Calculated properties

We ran r2SCAN on Ag2 Cd2 Ga1 In1 (space group Pm) and found that its a-axis length is 5.541 Å, its b-axis lattice constant is 3.076 Å, its c is 7.049 Å, its ρ is 8.663 g cm⁻³, its average distance from each atom to its closest neighbor is 2.850 Å and its lattice angle β of the conventional cell is 94.08 degrees.
We ran PET-OMAD-S (machine-learned potential) on Al1 As4 In5 Sb2 (space group P3m1) and found that its bulk modulus B0 is 50 GPa.
When Ag2 Mg3 P2 S1 (space group P4/mmm) (under 16 GPa pressure) is calculated with LAK, the electronic density of states near the Fermi level (within about 0.2 eV) is 0.369 states/eV per atom.
We ran TM on Al5 Co2 Ta1 (space group I4/mmm) and found that its reflectivity R(λ = 589 nm) is 55.41 %, its index of refraction n for 589 nm light is 3.722, its Im(ñ) at 589 nm is 3.330, its index of refraction n for 193 nm light is 1.594 and its Im(ñ) at 193 nm is 2.674.
When S4 Sn2 Te2 Zr1 (space group P3̄m1) is calculated with HSE06, the electronic density of states near the Fermi level (within about 0.2 eV) is 0.176 states/eV per atom.
When Al2 Cr1 Ge2 Nb3 (space group P3m1) is calculated with HSE06 (remark: not the ground state; doubtful), the atomic volume is 16.8 A^3/atom.
When MnRh2Sb (space group I4/mmm) is calculated with LDA, the mL (most magnetic element) is 0.053 μB.
When Li2 Na1 Rh3 S6 (space group R3̄) (+0.8% [0001] uniaxial strain) is calculated with r2SCAN, the hole effective mass (harmonic mean over directions) is 1.342 m_0, the E(ε) − E(0) is 0.264 meV per atom and the σ_uniaxial (tensile > 0) is 0.638 GPa.
We ran BLYP on V8Ni (space group I4/mmm) (remark: doubtful: it includes the strain energy of another functional's geometry) and found that its formation energy from the elements is -0.05 eV atom⁻¹.
When Br (bromine) (space group C2/m) (under 2 GPa pressure) is calculated with HSE06+D3(BJ), the computed band gap Eg is 1.16 eV.
When La2YCu3O6 (space group C2/m) is calculated with r2SCAN, the ⟨dNN⟩ (La site, 6-fold coordination) is 2.438 Å.
We ran r2SCAN+rVV10 on O5 Pb2 Sc2 (space group P4/mmm) and found that its atomic volume is 14.6 A^3/atom.
We ran r2SCAN on ScNi3Si2 (space group P6/mmm) (on the lattice of YNi3Si2) and found that its total magnetic moment per atom is 0.00 μ_B/atom.
When As1 Au3 Se4 (space group P4̄3m) is calculated with MACE-MPA-0 (machine-learned potential) (remark: without LO-TO splitting), the highest optical phonon frequency at Γ is 165 1/cm.
When CsAu (cesium auride) (space group Pm3̄m) (under 2 GPa pressure) is calculated with rev-vdW-DF2, the computed band gap Eg is 0.85 eV. As measured, CsAu (Pm-3m) at ambient pressure has an optical gap of 2.6 eV (optical absorption).
We ran r2SCAN on Hg2 Po1 Te1 (space group P4/mmm) (+2% [110] uniaxial strain) and found that its softest optical mode frequency at q = 0 (negative if unstable) is 15.85 1/cm.